First-principles data

Formula	Symmetry	Case	Method	Remark	Result	experiment
SnCd3Zn4O8	Cm, No. 8	-	RPBE	doubtful: it includes the strain energy of another functional's geometry	formation enthalpy -1.1 eV per atom	-
ordered PbSe0.25Te0.75	R-3m, No. 166	-	PET-MAD-S 1.6 (machine-learned potential)	-	volume 34 Å³ per atom	-
TiMoCSi	R3m, No. 160	under +3.6% shear between [11-20] and [1-100]	PET-OMat-S (machine-learned potential)	-	energy relative to the unstrained structure 3.102 meV per atom; shearing stress (τ) 2.125 GPa	-
B2 MgAg	-	biaxially strained by -1.5% in the (111) plane	PBEsol	-	calculated band gap 0.0 eV	unstrained MgAg (Pm-3m): band gap = 0 eV (metallic, no gap)
fluorite cadmium fluoride	-	under biaxial strain of +2% in the (111) plane, other dimensions fixed	GW (G₀W₀@PBE)	-	calculated lowest direct bandgap 5.861 eV	unstrained CdF2 (Fm-3m): smallest direct gap = 8.7 eV
NbMoSe2Te2	P3m1	-	LDA	-	D(E) averaged from about 0.2 eV below to about 0.2 eV above E_F 0.576 states/eV per atom	-
BaSrFeBiO6	F-43m, No. 216	at a pressure of 4 GPa	PBEsol	not the ground state	magnetic moment per atom 0.3 μ_B/atom	-
LuNi2B2C	I4/mmm	+1.2% biaxial strain in the (110) plane	PBEsol	-	D(E) averaged from about 0.2 eV below to about 0.2 eV above E_F 0.488 states/eV per atom; energy relative to the unstrained structure 3.812 meV per atom; mean in-plane stress (negative in compression) 5.091 GPa	-
monoclinic NaOH	P21/m	-3% uniaxial strain along [100], other dimensions held	PBE	-	lowest optical-branch frequency at the BZ center (negative for an imaginary mode) -167.4 cm-1; orientationally averaged electronic relative permittivity ε_r,∞ 2.346; long-wavelength refractive index n_∞ averaged over polarisation directions 1.532	unstrained NaOH (orthorhombic, Cmcm): refractive index = 1.472 (at 589 nm, greatest principal value)
Cu2ZnSnO4	P-3m1, No. 164	under biaxial strain of +2.25% in the (0001) plane, other dimensions fixed	rigid-ion Morse (force field)	-	energy relative to the unstrained structure 9.239 meV per atom; mean in-plane stress (negative in compression) 4.725 GPa	-
NaCl-type cesium bromide	-	biaxially strained by -1.5% in the (001) plane	PBE+D4	-	calculated band gap 4.4 eV	unstrained CsBr (CsCl type, Pm-3m): band gap = 7.3 eV (mostly low-temperature values)
NbW2PdSi5	Cm	-	PBE	-	D(E) averaged from about 0.2 eV below to about 0.2 eV above E_F 0.438 states/eV per atom	-
ordered InSe0.5S0.5	P-6m2, No. 187	-	vdW-DF-C09	-	lowest optical-branch frequency at the BZ center (negative for an imaginary mode) 23.17 cm-1	-
Hf4WC5	R-3m, No. 166	biaxially strained by -0.5% in the (0001) plane	MACE-MPA-0 (machine-learned potential)	-	energy relative to the unstrained structure 1.157 meV per atom; mean in-plane stress (negative in compression) -3.086 GPa	-
Ga3ScB2N6	P3m1, No. 156	-	rev-vdW-DF2	-	formation enthalpy -0.1 eV per atom	-
LiLaTe2O8	I-4, No. 82	-	PBE	doubtful	hole effective mass (harmonic mean over directions) 3.694 m0	-